Calculated properties

Ge₃Ga₂Se₃Te₃ in R3m was studied in rev-vdW-DF2, where its density of states within about 0.4 eV of the Fermi level equals 0.253 states/eV per atom.
ZrMoSi4C6 in Pmm2 was studied in DFT-LDA, where its density of states within about 0.4 eV of the Fermi level equals 0.193 states/eV per atom.
Within HSE, Nb₃WTi₂C₆ in P-3m1 is found to have a density of states within about 0.4 eV of the Fermi level of 0.269 states/eV per atom.
Within DFT-LDA, AuCuBr6 in P3 is found to have a density of states within about 0.4 eV of the Fermi level of 1.037 states/eV per atom.
MnCo₄Ge₆ in I-42m was studied in r²SCAN, where its density of states within about 0.4 eV of the Fermi level equals 0.337 states/eV per atom, its spin polarisation near the Fermi level equals -9.26 %, its shear modulus (Hill average) equals 72.78 GPa, its Young's modulus (Hill average) equals 187.1 GPa, its elastic constant C11 equals 263.7 GPa and its elastic constant C12 equals 77.63 GPa.
AgFe2SbTe4 in C2 was studied in r²SCAN, where its density of states within about 0.4 eV of the Fermi level equals 0.509 states/eV per atom, its spin polarisation near the Fermi level equals -45.68 %, its largest spin moment on one atom equals 3.369 μB and its energy relative to the I-42m order equals -14.48 meV/atom.
Within optB88-vdW, NbW₃Se₅Te₃ in P3m1 is found to have a density of states within about 0.4 eV of the Fermi level of 0.262 states/eV per atom.
Cr₃Hf₂Ta₃C₈ in P2/m (under uniaxial strain of +3% in the [001] direction) was studied in r²SCAN (remark: doubtful), where its density of states within about 0.4 eV of the Fermi level equals 0.342 states/eV per atom, its spin polarisation near the Fermi level equals 6.17 % and its largest spin moment on one atom equals 2.254 μB.
Ru₁₃Ir₃ in P4/mmm (keeping the Fe₁₃Ir₃ lattice) was studied in HSE, where its density of states within about 0.4 eV of the Fermi level equals 1.043 states/eV per atom.
Within r²SCAN, Hf₃C₂Sb in P6₃/mmc (-1.5% (0001) biaxial strain) is found to have a density of states within about 0.4 eV of the Fermi level of 0.303 states/eV per atom and a mean in-plane stress, positive in tension of -5.466 GPa.
tungsten dioxide (WO₂) in I4₁/a was studied in r²SCAN, where its density of states within about 0.4 eV of the Fermi level equals 0.200 states/eV per atom and its highest zone-centre vibration of the computed cell equals 791.6 cm⁻¹.
AgSbTe in Pnma was studied in LAK, where its density of states within about 0.4 eV of the Fermi level equals 0.114 states/eV per atom.
Within SOGGA, Co₁₀NiPtAl₄ in Imm2 is found to have a density of states within about 0.4 eV of the Fermi level of 1.205 states/eV per atom, a spin polarisation near the Fermi level of -63.87 % and a largest spin moment on one atom of 1.342 μB.
Ca₃Ag₂Sn₂P₄ in P-3m1 was studied in rev-vdW-DF2, where its density of states within about 0.4 eV of the Fermi level equals 0.162 states/eV per atom.
Ge₅Se₇ in C2/m (under uniaxial strain of +3% in the [100] direction) was studied in WC, where its density of states within about 0.4 eV of the Fermi level equals 0.302 states/eV per atom.
rhombohedral B₁₃C₂ was studied in HSE, where its density of states within about 0.4 eV of the Fermi level equals 0.173 states/eV per atom, its shear modulus (Hill average) equals 131.1 GPa, its Young's modulus (Hill average) equals 331.0 GPa, its elastic constant C11 equals 541.6 GPa, its elastic constant C12 equals 122.5 GPa and its elastic constant C13 equals 74.74 GPa. In experiments on it, the shear modulus is 203 GPa and the Young's modulus is 480 GPa.
Within HSE, FePtPd₁₄ in Amm2 is found to have a density of states within about 0.4 eV of the Fermi level of 0.613 states/eV per atom, a spin polarisation near the Fermi level of -67.88 % and a largest spin moment on one atom of 3.858 μB.
Within r²SCAN, ordered Co₃Al₂.₅Ga₁.₅ in Pm (Pm configuration, 75% heteroatomic pairs) is found to have a density of states within about 0.4 eV of the Fermi level of 0.667 states/eV per atom.
Rh₂ZnCoBi₈ in I4/mmm was studied in HSE, where its density of states within about 0.4 eV of the Fermi level equals 0.351 states/eV per atom.
Within HSE, lutetium nickelate (LuNiO₃) in Pnma (+6.75% shear deformation between [010] and [100]) is found to have a density of states within about 0.4 eV of the Fermi level of 0.091 states/eV per atom, a spin polarisation near the Fermi level of 100 % and a largest spin moment on one atom of 1.192 μB. Experiment gives LuNiO3 (Pnma) an ordered moment of 1.4 μB (for Ni, the larger of two Ni sites' moments, at 2 K, by neutron diffraction, on a powder).
Ti₈AgPdZn₂ in I4/mmm (under uniaxial strain of -1% in the [001] direction) was studied in GGA-PBEsol, where its density of states within about 0.4 eV of the Fermi level equals 0.755 states/eV per atom, its energy relative to the unstrained cell equals 0.303 meV/atom and its uniaxial stress, positive in tension equals -0.473 GPa.
BaPdGa in P2₁/c was studied in GGA-PBEsol, where its density of states within about 0.4 eV of the Fermi level equals 0.633 states/eV per atom, its shear modulus (Hill average) equals 12.71 GPa, its Young's modulus (Hill average) equals 33.71 GPa, its Poisson's ratio (Hill average) equals 0.326, its longitudinal speed of sound in a polycrystal equals 2.714 km/s and its transverse speed of sound in a polycrystal equals 1.380 km/s.
Within MS0, SnHg2STe2 in C2/m is found to have a density of states within about 0.4 eV of the Fermi level of 0.311 states/eV per atom.
Within DFT-LDA, tantalum ditelluride (TaTe₂) in P6₃/mmc is found to have a density of states within about 0.4 eV of the Fermi level of 0.632 states/eV per atom.
Within GGA-PBEsol, Sr₄TiCoO₈ in Cmmm (8 GPa) is found to have a density of states within about 0.4 eV of the Fermi level of 0.320 states/eV per atom, a spin polarisation near the Fermi level of -70.20 % and a largest spin moment on one atom of 0.682 μB.
Within rev-vdW-DF2, Ga₂AlN₂Sb in P6₃mc (1.5 GPa) (remark: doubtful) is found to have a density of states within about 0.4 eV of the Fermi level of 0.201 states/eV per atom.
Au₃AgBi₂In₂ in Fmmm was studied in r²SCAN, where its density of states within about 0.4 eV of the Fermi level equals 0.388 states/eV per atom.
Within N12, PtPd3Ni4 in Cm (spins ferromagnetic) is found to have a density of states within about 0.4 eV of the Fermi level of 1.488 states/eV per atom, a spin polarisation near the Fermi level of -50.07 % and a largest spin moment on one atom of 0.742 μB.
Within r²SCAN, ordered Mg₀.₅Zn₀.₅LaIn in C2/m is found to have a density of states within about 0.4 eV of the Fermi level of 0.826 states/eV per atom.
W₃FeS₄ in P-1 was studied in GAM, where its density of states within about 0.4 eV of the Fermi level equals 0.422 states/eV per atom, its spin polarisation near the Fermi level equals -41.15 % and its largest spin moment on one atom equals 3.197 μB.
Ni₁₂In₃Sn in P4/mmm was studied in HSE, where its density of states within about 0.4 eV of the Fermi level equals 0.285 states/eV per atom, its spin polarisation near the Fermi level equals -1.14 % and its largest spin moment on one atom equals 0.627 μB.
Within GGA-PBEsol, Ti8SnGeN4O2 in Imm2 is found to have a density of states within about 0.4 eV of the Fermi level of 0.502 states/eV per atom.